At the r2SCAN+rVV10 level, Ag₂In₂SeS₃ (space group C2) shows a cell volume per atom of 25.0 Å3/atom.
According to DFT-r2SCAN, Nb₃Al₂N (space group P4₁32) has a calculated density of 6.61 g/cm^3, a ΔE vs. competing phases of -39 meV per atom, an E_coh per atom of 6.01 eV per atom and a density of states at the Fermi energy of 0.33 per eV per atom. In the lab, Nb3Al2N (P4132) shows a density of 6.61 g/cm³ (cubic, X-ray density from lattice parameter).
At the DFT-HSE06 level, Sr₂BeN₂ (space group I4/mmm) shows a net magnetic moment μ of 0.00 μB per atom.
According to DFT-r2SCAN, Ni8Ga (space group I4/mmm) has a cell volume per atom of 10.8 Å3/atom.
According to DFT-r2SCAN, TiMo7 (space group P4/mmm) has a cell volume per atom of 15.6 Å3/atom.
At the DD-r2SCANH with spin-orbit coupling level, AgGaGe₂Se₆ (space group Cc) shows a calculated bandgap of 2.45 eV. In experiments on AgGaGe2Se6 (phase not stated), the optical gap is 2.32 eV (single crystal, 100 K, photon energy at absorption coefficient 300 cm-1, optical absorption edge).
At the DFT-PBEsol level, a dilute As solute in Ta3AlC2 (space group P63/mmc) shows a solution energy of As on the Al site of 0.40 eV, a ΔH_sol(As on Al site) at saturation of 1.06 eV and a volume change per As atom substituting for Al of -1.6 Å³.
According to r2SCANh, Mg16InSn15O48 (space group R3) (remark: the magnetic order is undecided) has a maximum magnetic moment on an individual atom of 0.12 μ_B and a magnetic polarization J of 0.01 T.
According to DFT-r2SCAN, the (3 3 1) surface of NiIr₇ (space group Fm3̄m) has a surface energy σ of 2.82 J/m2.
According to DFT-r2SCAN, MnGaB (space group Cmmm) has a net magnetic moment μ of 0.00 μB per atom.
According to DFT-r2SCAN, LiAg₁₄In (space group Amm2) has a ΔHf of -0.04 eV per atom.
At the DFT-r2SCAN level, the (11-1) surface of Pt2Bi5 (space group C2/c) shows a surface energy σ of 0.51 J/m2.
According to DFT-r2SCAN, Ca₂Ni₂₁B₆ (space group Fm3̄m) has a shear modulus μ of 83 GPa and a Young's modulus (Y) of 218 GPa.
According to DFT-r2SCAN, the (170) surface of TaNiB (space group Cmcm) (no spin) has a surface energy σ of 3.25 J/m2.
According to DFT-r2SCAN, cubic BaFeO3 (space group Pm-3m) has a shear modulus μ of 99 GPa and a Young's modulus (Y) of 246 GPa.
At the DFT-r2SCAN level, MgScAlO₄ (space group P2₁/m) shows a calculated density of 3.52 g/cm^3, a ΔE vs. competing phases of 31 meV per atom and an E_coh per atom of 6.35 eV per atom.
At the r2SCAN+rVV10 level, La₁₆TiPd₁₅Sb₃₂ (space group I4̄2m) shows a shear modulus μ of 31 GPa and a Young's modulus (Y) of 80 GPa.
At the DFT-r2SCAN level, LaMgSn₂ (space group I4̄2m) shows a bulk modulus B0 of 57 GPa.
At the DFT-r2SCAN level, Li₆Pt₂Cu (space group P6/mmm) shows a cell volume per atom of 13.4 Å3/atom.
According to DFT-r2SCAN, HfNbC₂ (space group R3̄m) has a shear modulus μ of 208 GPa and a Young's modulus (Y) of 501 GPa.
At the the study of doping limits (r2SCAN+rVV10, against HSE06's band edges) level, CdSb₄Te₇ (space group P3̄m1) shows an n-type doping limit below the conduction band minimum of 0.378 eV and a p-type dopability limit above the valence band edge of 0.11 eV.
According to PBEsol ΔSCF, scaled to measurement, YScO3 (space group Ibca) has an estimated lowest 4f→5d absorption energy of Ce³⁺ of 2.71 eV.
According to DFT-r2SCAN, the (1 0 1̄) surface of ZrTi₇O₁₆ (space group P1) has a surface energy σ of 1.17 J/m2.
At the the study of doping limits (r2SCAN, against HSE06's band edges) level, Sr₂Ta₂O₇ (space group Fd3̄m) shows a p-type dopability limit above the valence band edge of 0.63 eV.